Simulation summary

sigma-phase Ta₂Al / DFT-r2SCAN / a: 9.905 Å / length of lattice vector c: 5.195 Å / calculated density: 12.67 g/cm^3 / nearest-neighbor distance averaged over all atoms: 2.655 Å / shortest Ta nearest-neighbour distance: 2.580 Å / longest center-to-vertex distance in the Ta coordination polyhedron: 3.303 Å; vs experimental value: a = 9.828, c = 5.232 Å (Nb2Al type), density 12.774 g/cm³ (X-ray)
ZrTiS₄ in C2/m, #12 / r2SCAN+D3(BJ) / a: 13.04 Å / b-axis length: 3.543 Å / length of lattice vector c: 6.138 Å / calculated density: 3.542 g/cm^3 / nearest-neighbor distance averaged over all atoms: 2.456 Å / β (conventional cell): 117.9 °
FeCo₂Ni₂ in R3m, #160, (0001) in-plane biaxial strain of -1.5% / DFT-PBEsol / a: 2.413 Å / length of lattice vector c: 30.60 Å / calculated density: 9.396 g/cm^3 / nearest-neighbor distance averaged over all atoms: 2.413 Å / shortest Fe nearest-neighbour distance: 2.413 Å / longest center-to-vertex distance in the Fe coordination polyhedron: 2.495 Å
CaNi2As2 in P4/nmm / DFT-r2SCAN / a: 4.122 Å / length of lattice vector c: 9.539 Å / calculated density: 6.298 g/cm^3 / nearest-neighbor distance averaged over all atoms: 2.521 Å / shortest Ni nearest-neighbour distance: 2.353 Å / longest center-to-vertex distance in the Ni coordination polyhedron: 2.408 Å
YSc₃Pd₈Cu₄ in Immm, #71, -1.5% strain applied along the [001] axis / DFT-r2SCAN / a: 5.801 Å / b-axis length: 7.508 Å / length of lattice vector c: 11.45 Å / calculated density: 8.857 g/cm^3 / nearest-neighbor distance averaged over all atoms: 2.731 Å / shortest Cu nearest-neighbour distance: 2.707 Å
PbSrTi₂O₆ in P4/mmm, #123, under an applied pressure of 2 GPa / DFT-r2SCAN / a: 3.912 Å / length of lattice vector c: 7.831 Å / calculated density: 6.742 g/cm^3 / nearest-neighbor distance averaged over all atoms: 2.114 Å / shortest O nearest-neighbour distance: 1.945 Å / longest center-to-vertex distance in the O coordination polyhedron: 1.970 Å
Hf₆NiGa₂ in P6̄2m, #189, -1% strain applied along the [0001] axis / DFT-r2SCAN / a: 7.716 Å / length of lattice vector c: 3.311 Å / calculated density: 12.34 g/cm^3 / nearest-neighbor distance averaged over all atoms: 2.736 Å / shortest Hf nearest-neighbour distance: 2.559 Å / longest center-to-vertex distance in the Hf coordination polyhedron: 3.311 Å
Pb₂Hg₃S₂Te₃ in Imm2, #44, under an applied pressure of 6 GPa / DFT-r2SCAN / a: 4.184 Å / b-axis length: 5.842 Å / length of lattice vector c: 20.71 Å / calculated density: 9.600 g/cm^3 / nearest-neighbor distance averaged over all atoms: 2.845 Å / average distance from the Pb site to its 6 nearest neighbors: 3.015 Å
GaAl₄As₂Sb₃ in I4̄m2, #119, (001) in-plane biaxial strain of -0.5% / DFT-HSE06 / a: 4.203 Å / length of lattice vector c: 30.00 Å / calculated density: 4.340 g/cm^3 / nearest-neighbor distance averaged over all atoms: 2.569 Å / shortest As nearest-neighbour distance: 2.500 Å / longest center-to-vertex distance in the As coordination polyhedron: 2.509 Å
YGe₃ in Cmcm, #63, under an applied pressure of 2 GPa / DFT-r2SCAN / a: 3.981 Å / b-axis length: 20.91 Å / length of lattice vector c: 3.878 Å / calculated density: 6.313 g/cm^3 / nearest-neighbor distance averaged over all atoms: 2.590 Å / shortest Y nearest-neighbour distance: 2.939 Å
Zr₅Te₄ in I4/m, #87 / DFT-r2SCAN / a: 10.86 Å / length of lattice vector c: 3.881 Å / calculated density: 7.012 g/cm^3 / nearest-neighbor distance averaged over all atoms: 2.953 Å / shortest Zr nearest-neighbour distance: 2.936 Å / longest center-to-vertex distance in the Zr coordination polyhedron: 3.176 Å; vs experimental value: a = 10.766, c = 3.842 Å (293 K, diffraction)
Mg₃Pd₄Ga₂ in P3̄m1, #164 / DFT-r2SCAN / a: 4.376 Å / length of lattice vector c: 8.368 Å / calculated density: 7.635 g/cm^3 / nearest-neighbor distance averaged over all atoms: 2.668 Å / shortest Mg nearest-neighbour distance: 2.663 Å / longest center-to-vertex distance in the Mg coordination polyhedron: 3.281 Å
La2Ni2SnSiAs2 in P4mm, -0.5% biaxial strain in the (001) plane / DFT-r2SCAN / a: 4.187 Å / length of lattice vector c: 9.838 Å / calculated density: 6.661 g/cm^3 / nearest-neighbor distance averaged over all atoms: 2.571 Å / shortest Sn nearest-neighbour distance: 2.507 Å / longest center-to-vertex distance in the Sn coordination polyhedron: 2.642 Å
GaSe₂ in P1, #1 / DFT-HSE06 / a: 3.890 Å / b-axis length: 6.352 Å / length of lattice vector c: 7.241 Å / calculated density: 4.702 g/cm^3 / nearest-neighbor distance averaged over all atoms: 2.368 Å
CsY₂F₇ in Cmmm, #65 / DFT-HSE06 / a: 7.015 Å / b-axis length: 11.60 Å / length of lattice vector c: 4.389 Å / calculated density: 4.127 g/cm^3 / nearest-neighbor distance averaged over all atoms: 2.303 Å
MgMo5Se8 in F-43m / DFT-r2SCAN / a: 10.65 Å / calculated density: 6.247 g/cm^3 / nearest-neighbor distance averaged over all atoms: 2.445 Å
Ag₂Pb₃ in P6₃/mmc, #194 / DFT-PBEsol (remark: doubtful: the k-mesh, or the interpolation on it, may be too coarse) / a: 4.654 Å / length of lattice vector c: 13.95 Å
GaAlSTeSe in P1, #1, (100) in-plane biaxial strain of -0.5% / DFT-r2SCAN / a: 6.902 Å / b-axis length: 7.985 Å / length of lattice vector c: 10.45 Å / calculated density: 4.188 g/cm^3 / nearest-neighbor distance averaged over all atoms: 2.336 Å / shortest Ga nearest-neighbour distance: 2.208 Å
Fe2Pd3Pt2Ni in Amm2 / DFT-PBEsol / a: 2.687 Å / b-axis length: 5.373 Å / length of lattice vector c: 14.97 Å / calculated density: 13.52 g/cm^3 / nearest-neighbor distance averaged over all atoms: 2.580 Å / shortest Fe nearest-neighbour distance: 2.520 Å
Ga₂AlPAs₂ in Imm2, #44 / DFT-PBEsol / a: 3.961 Å / b-axis length: 3.961 Å / length of lattice vector c: 16.74 Å / calculated density: 4.391 g/cm^3 / nearest-neighbor distance averaged over all atoms: 2.413 Å / shortest P nearest-neighbour distance: 2.385 Å
Ca₄MgTe₄S in Immm, #71 / DFT-HSE06 / a: 4.286 Å / b-axis length: 6.296 Å / length of lattice vector c: 21.87 Å / calculated density: 4.093 g/cm^3 / nearest-neighbor distance averaged over all atoms: 2.988 Å
Ba₃RhC₃N₃ in P6₃/m, #176, under an applied pressure of 4 GPa / DFT-r2SCAN / a: 9.069 Å / length of lattice vector c: 5.682 Å / calculated density: 4.866 g/cm^3 / nearest-neighbor distance averaged over all atoms: 1.730 Å / shortest C nearest-neighbour distance: 1.228 Å / longest center-to-vertex distance in the C coordination polyhedron: 1.228 Å; vs experimental value: Ba3RhC3N3 (P63/m) at ambient pressure: a = 9.233, c = 5.816 Å (293 K, synchrotron powder diffraction)
Ti₂SnS₄Te₂ in Cm, #8 / r2SCAN+rVV10 / a: 14.86 Å / b-axis length: 3.565 Å / length of lattice vector c: 8.888 Å / calculated density: 4.465 g/cm^3 / nearest-neighbor distance averaged over all atoms: 2.509 Å / β (conventional cell): 109.1 °
CuPtCo₂O₄ in P2/c, #13, under an applied pressure of 4 GPa / DFT-r2SCAN / a: 6.055 Å / b-axis length: 5.590 Å / length of lattice vector c: 4.845 Å / calculated density: 9.252 g/cm^3 / nearest-neighbor distance averaged over all atoms: 1.896 Å / shortest Cu nearest-neighbour distance: 1.913 Å